- K$_4$Au$_4$SnPb (C2): HSE06 (remark: doubtful: it includes the strain energy of another functional's geometry) ΔE$_f$ -0.27 eV per atom
- Cu$_4$SnSb (P4mm): PBEsol density of electronic states g(E) within roughly 0.2 eV on either side of the Fermi level 0.287 states/eV per atom, G$_{Hill}$ 42.55 GPa, Hill-averaged Young's modulus 112.9 GPa, elastic stiffness coefficient c$_{11}$ 159.2 GPa, elastic stiffness coefficient c$_{12}$ 66.60 GPa, elastic stiffness coefficient c$_{13}$ 86.00 GPa
- MgCu$_2$Zn$_3$Si$_2$ (P3m1): TPSS calculated bandgap 0.00 eV
- MnCuCo4Sn2 (P4/mmm), +1.5% biaxial strain in the (001) plane, other dimensions held: PET-OMat-S (machine-learned potential) E$_{strain}$ 5.336 meV atom⁻¹, mean in-plane stress σ$_∥$ (positive = tensile) 4.125 GPa
- purple plague (AuAl$_2$) (Fm-3m): PBEsol atomic volume 18.1 Å³ per atom; vs observed: volume = 18.00 Å³/atom (diffraction)
- Hg$_2$Mg$_5$S$_4$Se$_3$ (R3m): r2SCAN directional harmonic mean hole mass ⟨1/m$_h$*⟩⁻¹ 0.350 m0
- HfZr$_4$Zn (P4/mmm): r2SCAN atomic volume 21.6 Å³ per atom
- HfReIr$_2$Co$_2$Al$_2$ (P-4m2): MACE-MPA-0 (machine-learned potential) ΔE$_f$ -0.49 eV per atom
- Fe$_3$NiSi$_4$ (R3), external pressure of 5 GPa: LAK atomic volume 10.8 Å³ per atom
- Se (C222$_1$), -3% axial strain along [010] at fixed cross-section: rev-vdW-DF2 calculated E$_g$ (direct) 1.164 eV; vs observed: unstrained Se (P3221): smallest direct gap = 1.95 eV (at an unstated temperature)
- Fe$_7$Ru (Fm-3m): r2SCAN atomic volume 12.6 Å³ per atom
- Y$_2$Zr$_2$BiSb (Cmmm): optB88-vdW density of electronic states g(E) within roughly 0.4 eV on either side of the Fermi level 0.952 states/eV per atom
- Mo4Cr (I4/m): PET-OMat-S (machine-learned potential) elastic stiffness coefficient c$_{44}$ 87.43 GPa, polycrystalline Poisson's ratio ν (Hill average) 0.311, polycrystalline longitudinal sound velocity 6.259 km/s, shear sound speed (polycrystalline) 3.277 km/s, Debye temperature Θ$_D$ from the average sound velocity 442.6 K
- In$_2$Ga$_2$PSb$_3$ (P3m1), under biaxial strain of -2.4% in the (0001) plane: SevenNet-0 (machine-learned potential) atomic volume 29.9 Å³ per atom
- VPt$_3$ (P6$_3$/mmc): r2SCAN bulk modulus B$_0$ 260 GPa
- zircon-type HfSiO$_4$, under uniaxial strain of +0.75% in the [110] direction: BLYP calculated bandgap 5.29 eV; vs observed: unstrained HfSiO4 (amorphous): band gap = 6.0 eV
- YAgGa (C2/m): r2SCAN bulk modulus B$_0$ 83 GPa
- MgPd3Cu2 (P-3m1), +3% biaxial strain in the (10-10) plane: PBEsol R(589 nm) 60.83 %, optical constant n at 589 nm 2.310, extinction coefficient κ (λ = 589 nm) 3.554, optical constant n at 193 nm 1.089, extinction coefficient κ (λ = 193 nm) 1.369
- Mn$_2$CoPt$_2$Pd$_3$ (Amm2), external pressure of 20 GPa: PET-OMat-S (machine-learned potential) atomic volume 12.7 Å³ per atom
- GeSe (P63/mmc), at 0.5 GPa: WC calculated bandgap 0.00 eV; vs observed: GeSe (Pnma) at ambient pressure: band gap = 1.0 eV (single crystal, optical absorption)
- AuTaBr$_6$ (R-3): r2SCAN (remark: doubtful) directional harmonic mean hole mass ⟨1/m$_h$*⟩⁻¹ 0.670 m0
- Cs$_2$CrClBr$_5$ (I4mm): PBEsol+SOC density of electronic states g(E) within roughly 0.2 eV on either side of the Fermi level 1.000 states/eV per atom, highest spin magnetic moment among all atomic sites 2.472 μB, magnitude of the largest atomic orbital magnetic moment 0.026 μB
- Co$_4$PtPd$_4$ (I4/mmm), in the Co$_4$PtNi$_4$ lattice: PBEsol ⟨d$_{NN}$⟩ 2.369 Å, average distance from the Pd site to its 12 nearest neighbors 2.512 Å
- MgIn$_2$SiO$_6$ (R-3): r2SCAN directional harmonic mean hole mass ⟨1/m$_h$*⟩⁻¹ 2.091 m0, G$_{Hill}$ 99.36 GPa, Hill-averaged Young's modulus 247.7 GPa, elastic stiffness coefficient c$_{11}$ 345.7 GPa, elastic stiffness coefficient c$_{12}$ 129.3 GPa
- TaCr$_3$S$_8$ (R-3m), ferromagnetic alignment: r2SCAN density of electronic states g(E) within roughly 0.4 eV on either side of the Fermi level 0.404 states/eV per atom, spin polarization P close to the Fermi level 71.63 %, highest spin magnetic moment among all atomic sites 2.587 μB
- Na$_2$MoF$_6$ (P-31m), under biaxial strain of +1.5% in the (10-10) plane: HSE06 calculated bandgap 2.27 eV
- La$_6$AsP$_4$Bi (C2/m): HSE06 density of electronic states g(E) within roughly 0.4 eV on either side of the Fermi level 0.085 states/eV per atom
- Ru$_9$Ni (P-6m2): LDA density of electronic states g(E) within roughly 0.2 eV on either side of the Fermi level 0.916 states/eV per atom
- KCdCrBr$_6$ (P312), under biaxial strain of +1% in the (0001) plane: r2SCAN atomic volume 32.9 Å³ per atom
- Ti$_2$Co$_3$Ni$_2$Al$_3$ (P4mm), external pressure of 2 GPa: PBEsol+SOC magnetic moment 0.01 Bohr magnetons per atom
- La$_2$Zr$_2$O$_7$ (C2/m), under biaxial strain of +1.5% in the (001) plane: SevenNet-l3i5 (machine-learned potential) atomic volume 18.9 Å³ per atom; vs observed: unstrained La2Zr2O7 (Fd-3m): volume = 14.26 Å³/atom (diffraction)
- WSTe (P2/m): r2SCAN density of electronic states g(E) within roughly 0.2 eV on either side of the Fermi level 0.337 states/eV per atom